DFT results

Crystal & Symmetry & System & Method & Remark & Result & expt. \\
\hline
Ba2Zn2Sb2O & P6_3/mmc & temperature: 600, bands: hse06, carriers: holes, doping: 19 & phonons at Γ and the response to a field (r2SCAN) & - & AMSET input static dielectric constant ε0 18.7; effective polar optical phonon energy 26 meV & - \\
NaLiZnS2 & P3m1 & - & r2SCAN+rVV10 & - & bulk elastic modulus 47 GPa & - \\
SnGeSe2 & Pm & - & HSE06 & without spin-orbit coupling & computed band gap 0.05 eV & - \\
SrCo2In9 & P6/mmm & - & r2SCAN & - & net magnetization 0.00 μ_B/atom & - \\
Ta5Si3N & P63/mcm & - & a learned potential, harmonic, on a structure that the potential relaxed and DFT didn't & - & lowest zone-center optical phonon frequency (MLIP, imaginary shown as negative) 84 cm^-1; maximum phonon frequency at Γ from a machine-learned interatomic potential (no NAC) 648 cm^-1; lowest cell-doubling zone-boundary phonon frequency (MLIP, imaginary modes shown as negative) 62 cm^-1; wavenumber of the largest imaginary mode from a machine-learned force field (written as negative, 0 if absent) 0 cm^-1; highest phonon wavenumber calculated with a machine-learning force field 648 cm^-1; MLIP-predicted mean phonon wavenumber 253 cm^-1 & - \\
LaY3S6 & P2_1/m & temperature: 300, mass of: Y, mass: 45.0 & Boltzmann equation in r2SCAN+rVV10, with Y's mass set to 45 & - & directionally averaged κL at 300 K from the r2SCAN phonon BTE with one element's mass altered 3.91 W/m-K; phonon thermal conductivity κph in the highest-κ direction at 300 K, from the Boltzmann equation with r2SCAN and a modified mass for one element 5.40 W/m-K; smallest principal component of the lattice thermal conductivity tensor at 300 K from the Boltzmann transport equation with r²SCAN and a modified mass for one element 2.68 W/m-K; lattice thermal conductivity anisotropy κ_max/κ_min at 300 K with one element's mass changed (BTE, r2SCAN) 2.01; isotopically pure average lattice thermal conductivity at 300 K (r2SCAN, BTE, one element's mass changed) 3.92 W/m-K; average frequency-normalised phonon broadening at 300 K from Boltzmann transport in r2SCAN with a modified mass for one element 1.22 % & - \\
stannite Cu2MgSnS4 & - & - & r2SCAN & - & average volume per atom 20.6 Å^3/atom & - \\
Y3ScO6 & R-3 & - & Boltzmann equation in r2SCAN+rVV10 & - & fractional contribution of intermode tunnelling to κph at T = 300 K from the phonon Boltzmann equation in r2SCAN 4.00 %; ratio of maximum to minimum directional lattice thermal conductivity at 300 K from the Boltzmann transport equation with the r2SCAN functional 1.12; lattice thermal conductivity along the least conductive direction at 300 K (BTE, r2SCAN) 12.42 W/m-K; mean phonon Γ/ω at 300 K (r2SCAN BTE) 1.30 %; average lattice thermal conductivity at 300 K from the Boltzmann transport equation with r2SCAN 13.45 W/m-K & - \\
La6Pt4Bi & Cmcm & - & r2SCAN & - & formation energy from the elements -1.16 eV atom⁻¹ & - \\
Zr3Ti2Ga3 & P6_3/mcm & - & r2SCAN & - & average volume per atom 18.7 Å^3/atom & volume 18.94 Å³/atom (diffraction) \\
Ag5Al3 & Amm2 & - & r2SCAN & - & average volume per atom 16.4 Å^3/atom & - \\
Hf3TiN4 & R-3m & - & r2SCAN+DMFT at 600 K with no U on the anions & - & ratio of DMFT to DFT optical spectral weight up to 0.5 eV 102 %; DMFT luminous transmittance of a 10 nm thick metallic film 58 %; solar absorptance αs of a planar surface (DMFT) 15.5 %; DMFT absorption coefficient at 5000 nm 77.2 per μm; reflectivity at 5000 nm (DMFT) 97 %; computed paramagnetic-state gap in the dynamical mean-field theory calculation of optical properties 0.0 eV & - \\
Zn3BeSe4 & R3m & - & r2SCAN & - & formation energy from the elements -0.84 eV atom⁻¹ & - \\
Lu5Pb3 & P63/mcm & - & r2SCAN & - & net magnetization 0.00 μ_B/atom & - \\
RbMgAlF6 & Imma & - & r2SCAN+rVV10 & - & net magnetization 0.00 μ_B/atom & - \\
TiTeSe & P3m1 & - & r2SCAN+D4 & - & spectral width of the hyperbolic region 0.06 eV; C*ab 4; CIE 1976 lightness (L*) 65; a* (redness/greenness) -3; b* 3; smallest principal plasma frequency ħω_p 0.66 eV & - \\
Ca2CdP2 & Cmc2_1 & - & r2SCAN & - & r2SCAN-calculated ε_inf 8.30 & - \\
Ge2TeSe & R-3m & - & r2SCAN+rVV10 & - & density ρ 6.08 g/cm^3; signed distance to the hull of all other phases (positive above) 74 meV atom⁻¹; cohesive energy of the solid 3.41 eV atom⁻¹ & - \\
CaRh4Ge2 & P4_2/mnm & - & r2SCAN & - & net magnetization 0.00 μ_B/atom & - \\
In5P3S3 & Cm & - & r2SCAN & - & density ρ 4.35 g/cm^3; signed distance to the hull of all other phases (positive above) 36 meV atom⁻¹; cohesive energy of the solid 3.34 eV atom⁻¹ & - \\
Cd2ZrO4 & C2/m & - & r2SCAN & - & formation energy from the elements -2.22 eV atom⁻¹ & - \\
PtSnO4 & I41md & - & r2SCAN & - & lattice contribution to the thermal conductivity at 300 K, maximized over direction (Boltzmann equation, r2SCAN functional) 24.82 W/m-K & - \\
CrB-type YSi & - & (010) facet & r2SCAN & - & surface formation energy 1.09 J m⁻² & - \\
LiHf3Se6 & P-31m & - & r2SCAN+rVV10 & - & ωp (E ∥ a) 3.29 eV; ωp (E ∥ b) 3.29 eV; unscreened plasma frequency along c 0.94 eV; largest plasma energy ħω_p along any direction 3.29 eV & - \\